{"formula": "rhombohedral cadmium dichloride (CdCl₂)", "sg": "R-3m", "xc": "RPBE+D3", "mean atomic volume [A^3/atom]": 26.2, "measured": "volume 24.94 Å³/atom (diffraction)"}
{"formula": "orthorhombic ordered Hf₀.₅Zr₀.₅GeSe₄", "sg": "C222", "case": "under 2 GPa", "xc": "PBEsol", "maximum first-shell Zr–neighbour separation r_max [Å]": 2.622, "volume strain ε_V [%]": -12.54}
{"formula": "Ti4MnAs", "sg": "P4/mcc", "xc": "PBE", "formation energy from the elements [eV atom⁻¹]": -0.37}
{"formula": "rock-salt calcium monoselenide", "case": "ε = +1.5% along [110], all other strain components zero", "xc": "PBEsol", "calculated bandgap energy [eV]": 1.86, "measured": "unstrained CaSe (NaCl type, Fm-3m): band gap 3.85 eV (single crystal, 2 K, indirect, X conduction band to Γ valence band)"}
{"formula": "KAuMnS2", "sg": "I-4m2", "xc": "PET-OMat-S (machine-learned potential)", "remark": "not the ground state", "frequency of the lowest Γ-point optical mode (negative values denote imaginary frequencies) [cm-1]": -50.06}
{"formula": "trigonal ordered PtS₀.₇₅Se₁.₂₅", "sg": "P3m1", "case": "+1.5% shear, axes [0001] and [1-100]", "xc": "LDA", "mean density of states in a window of roughly ±0.4 eV centred on E_F [states/eV per atom]": 0.233}
{"formula": "monoclinic IMn₂P", "sg": "Cm", "xc": "PBE", "cell parameter a [Å]": 6.683, "b [Å]": 3.830, "length of lattice vector c [Å]": 6.735, "theoretical density [g/cm^3]": 5.438, "mean nearest-neighbour distance [Å]": 2.530, "conventional unit cell angle β [deg]": 108.5}
{"formula": "trigonal ruthenium nickel silicide (RuNi₂Si₆)", "sg": "P-3m1", "xc": "PBEsol", "mean atomic volume [A^3/atom]": 13.6}
{"formula": "indium monophosphide (InP)", "case": "-3% uniaxial deformation along [110]", "xc": "PBE", "remark": "without LO-TO splitting", "highest phonon wavenumber at q = 0 (without LO–TO splitting) [cm-1]": 291, "measured": "unstrained InP (zincblende, F-43m): highest zone-centre phonon 308.2 cm⁻¹ (4.2 K, quoted from earlier work)"}
{"formula": "orthorhombic germanium(II) sulfide (GeS)", "sg": "Cmcm", "xc": "LDA", "mean atomic volume [A^3/atom]": 18.5, "measured": "GeS (Pnma): volume 20.54 Å³/atom (diffraction)"}
{"formula": "wurtzite SiGe", "sg": "P63mc", "case": "-2.4% biaxial strain in the (0001) plane, other dimensions held", "xc": "PET-OMat-S (machine-learned potential)", "strain-induced change in total energy [meV per atom]": 15.76, "average of the two in-plane principal stresses (tension taken as positive) [GPa]": -5.058}
{"formula": "cubic LiSbTe₂", "sg": "Fd-3m", "xc": "SCAN", "m_e* [m_e]": 0.21}
{"formula": "triclinic Li₃O₁₂TaTe₄", "sg": "P1", "xc": "PBEsol", "remark": "doubtful: it includes the strain energy of another functional's geometry", "formation energy from the elements [eV atom⁻¹]": -1.63}
{"formula": "orthorhombic zirconium iridium silicide (ZrIrSi₂)", "sg": "Pmn2₁", "xc": "revPBE", "mean density of states in a window of roughly ±0.2 eV centred on E_F [states/eV per atom]": 0.418}
{"formula": "orthorhombic magnesium zinc sulfide (MgZn₂S₃)", "sg": "Pmn2₁", "case": "lattice fixed to that of MgCd₂S₃", "xc": "LAK", "m_e* [m_e]": 0.22}
{"formula": "Mg4NAsCl2", "sg": "I-4m2", "case": "on the lattice of Mg4NPCl2", "xc": "HSE06@PBE", "calculated direct band gap [eV]": 2.532}